BeZnO2(1 1 0) surface (I-42d), t_film = 7.6 Å | HSE06@PBE | ionization potential: 7.7 eV
Si3C2 (R-3m) | DFT-LDA | density of states within about 0.4 eV of the Fermi level: 0.146 states/eV per atom
HfCoNiSi2(1 0 0) surface (I-4m2), t_film = 5.5 Å | SevenNet-l3i5 (machine-learned potential) | surface energy: 1.9 J/m2
TiSn3S7Se, neutral tin-site vacancy (next to 5 S and 1 Se) in a sheet, supercell of 36 atoms | revPBE (remark: doubtful) | electron affinity: 5.4 eV
Ni2TlSe2 (I4/mmm) | DFT (PBEsol) | density of states within about 0.4 eV of the Fermi level: 0.936 states/eV per atom
TiN, hafnium substituting for titanium, 1 of 16 replaced | DFT (PBE) | lattice constant a: 4.272 Å | mean distance from the doped site to its 6 nearest neighbours: 2.169 Å | change in volume per atom: 1.650 %
beta-H2CdO2, neutral hydrogen-site vacancy, supercell of 30 atoms | PBE+D3(BJ) | calculated widest gap near the Fermi level: 1.634 eV | calculated gap between filled and empty levels: 0.000 eV [measured: H2CdO2 (P-3m1): band gap 4.45 eV (nanostructure, 40 nm, optical absorption)]
InGaO3 (R-3), (0001) surface, 14.1 Å film | vdW-DF-C09 | ionization potential: 6.3 eV